According to r2SCAN+U, Ca7Ce8Re8TlH48 (F-43m) (remark: the magnetic order is undecided) has a maximum local magnetic moment of 0.97 μ_B and a magnetisation μ0M of 0.10 T.

Experimentally, Zr3O (R-3c) has a volume of 17.83 Å³/atom (diffraction). According to r2SCAN, at 300 K with vibrations, Zr3O (R32) has a phonon-corrected volume V at room temperature from the r2SCAN meta-GGA of 18.12 Å^3/atom.

According to the study of adsorption in HSE06 (starting from r2SCAN's structures), PdAuPb(130) (Cmcm) has an adsorption energy E_ads of C at the HSE06 level of 4.644 eV, an E_ads of CH3 (HSE06) of 1.28 eV and a ΔE_ads(C) − ΔE_ads(CH3) (HSE06) of 3.36 eV.

According to r2SCAN meta-GGA, TiOsGe (Ima2) has a formation enthalpy of -0.6 eV per atom.

At the r2SCAN meta-GGA level, N_i in zinc blende GeSi shows a binding energy of an extra nitrogen atom to the host lattice of -1.63 eV, a volume occupied by a single inserted N atom of 7.1 Å3 and a change in total magnetic moment of the cell on adding one N atom of 1 μ_B.

At the RPBE level, CuGa(100) (Pnma) (remark: relaxed again to a volume 8% larger than its try's) shows a ΔE_ads(CO) at the RPBE level of -0.26 eV, a ΔE_ads(COOH) at the RPBE level of -0.02 eV and a DFT-RPBE adsorption energy of CO relative to that of COOH of -0.24 eV.

According to r2SCAN+rVV10, neutral V_Te in K2ZnGeTe4 (I-42m) has a change in net magnetic moment per vacancy of 0.00 μ_B.

According to HSE06 hybrid DFT, Ca3SnF2 (Cmcm) has a calculated band gap Eg of 1.4 eV.

At the r2SCAN meta-GGA level, NbGe (P2_13) shows a K0 of 170 GPa.

At the r2SCAN meta-GGA level, UFeIr2(111) (P4/mmm) shows a non-dissociative H2O adsorption energy with the r2SCAN functional of -0.82 eV.

At the r2SCAN meta-GGA level, Be8GaSn7As16(105) (I-4) shows a specific surface energy of 0.9 J/m².

At the r2SCAN meta-GGA level, La3AlC3 (P2_1/c) shows a K0 of 68 GPa.

At the r2SCAN meta-GGA level, Zr3GaC (Pm-3m) shows a crystal density of 6.48 g/cm3, a cohesive energy Ec of 6.13 eV per atom and an electronic DOS g(EF) of 0.421 per eV per atom.

Measurements on Cu3Nb2O8 (P-1) find a band gap of 2.5 eV (film, 145 nm, 295 K, UV-vis absorption edge). According to HSE06 hybrid DFT, Cu3Nb2O8 (P-1) has a calculated Eg^dir of 3.39 eV, a crystal density of 5.55 g/cm3 and a decomposition energy (negative if stable) of -1 meV atom⁻¹.

At the r2SCAN meta-GGA level, CaGe(BO3)2 (R-3) shows a shear modulus of elasticity of 75 GPa and a modulus of elasticity of 192 GPa.

According to r2SCAN+rVV10, Y3InSe6(131) (Cmc2_1) has a specific surface energy of 0.7 J/m².